| crystal | space group | system | experiment | method | result |
|---|---|---|---|---|---|
| tetragonal MnZn$_{3}$Se$_{4}$ | No. 111 | - | - | PBEsol | computed bandgap energy 1.17 eV |
| CuSbSiTe4 | I-4 | - | - | r2SCAN | computed bandgap energy 0.00 eV |
| cubic ordered In$_{0.75}$Al$_{0.25}$N | No. 215 | under biaxial strain of +2% in the (001) plane | - | mTASK | computed bandgap energy 1.22 eV |
| hexagonal Cs$_{3}$AuO | No. 194 | - | volume = 37.49 Å³/atom (diffraction) | r2SCAN | cell volume per atom 37.8 Å^3/atom |
| rhombohedral CdPSe$_{3}$ | No. 148 | - | - | rVV10 | cell volume per atom 25.4 Å^3/atom |
| tetragonal AgHg$_{2}$InS$_{4}$ | No. 121 | [001] axis strained by +3%, remaining dimensions unchanged | - | r2SCAN | mean nearest-neighbor separation 2.536 Å; minimum first-shell coordination distance d$_{min}$ of In 2.503 Å; distance from In to its farthest first-shell neighbor 2.503 Å |
| monoclinic Ta$_{2}$Nb$_{2}$Au | No. 12 | - | - | PBEsol | cell volume per atom 17.5 Å^3/atom |
| Sc6Ga2O | Fm-3m | - | - | r2SCAN | intrinsic resistivity at 300 K 79.4 micro-ohm cm |